GGA-PBE predicts that InGaAl2O6 in R3 has an elastic constant C$_{33}$ of 317.9 GPa, an elastic constant C$_{44}$ of 81.90 GPa, a Poisson's ratio (Voigt–Reuss–Hill average) of 0.293, a polycrystalline P-wave velocity of 7.635 km/s, a transverse elastic wave velocity in the polycrystal of 4.133 km/s and a Debye temperature (elastic) of 634.7 K. Experimentally, LiTaO3 (R3c) has a volume of 10.56 Å³/atom (diffraction). GGA-PBE predicts that LiTaO3 in Amm2 has a V/N of 13 Å³ per atom. rSCAN gives Mo2 Re1 S8 Ta1 in P-6m2 an electronic DOS in a window of about ±0.4 eV centered on the Fermi energy of 0.372 states/eV per atom. GGA-PBEsol predicts that rhombohedral ScInO$_{3}$ in R3c (at the lattice parameters of InGaO$_{3}$) has a mean distance to the closest neighbouring atom of 2.008 angstrom and a mean distance d$_{avg}$ of the 6 nearest atoms from the Sc site of 2.058 angstrom. GGA-PBE gives trigonal LaBiLu$_{2}$O$_{6}$ in P3m1 (2.5 GPa) an a of 3.714 angstrom, a unit-cell edge length c of 11.90 angstrom, a crystallographic density D$_{x}$ of 9.270 g/cm³, a mean distance to the closest neighbouring atom of 2.288 angstrom and a mean distance d$_{avg}$ of the 4 nearest atoms from the Lu site of 2.189 angstrom. PBE+D3(BJ) predicts that tetragonal YOI in P4/nmm (at the lattice parameters of LaOI) has a lowest optical phonon frequency at Γ (imaginary shown as negative) of 37.57 cm^-1, an average high-frequency dielectric constant of 4.701, a long-wavelength index of refraction (isotropic average) of 2.168 and an optical birefringence (extraordinary minus ordinary) of -0.216. MACE-MPA-0 (machine-learned potential) predicts that hexagonal ordered Hf$_{0.5}$Ti$_{0.5}$B$_{2}$ in P6/mmm has a lowest optical phonon frequency at Γ (imaginary shown as negative) of 201.9 cm^-1. SevenNet-l3i5 (machine-learned potential) predicts that rhombohedral CoPdGe$_{2}$Si$_{2}$ in R$\bar{3}$m has a lowest optical phonon frequency at Γ (imaginary shown as negative) of 60.76 cm^-1.